We ran HSE06 on Mg substituting for Ge in orthorhombic CuGeO3 in Pmma (1 in 6) (remark: not the ground state; doubtful) and found that its computed widest gap near the Fermi level is 1.084 eV. Experimentally, undoped CuGeO3 (orthorhombic chain germanate, Pmma) has a band gap of 3.5 eV (optical absorption).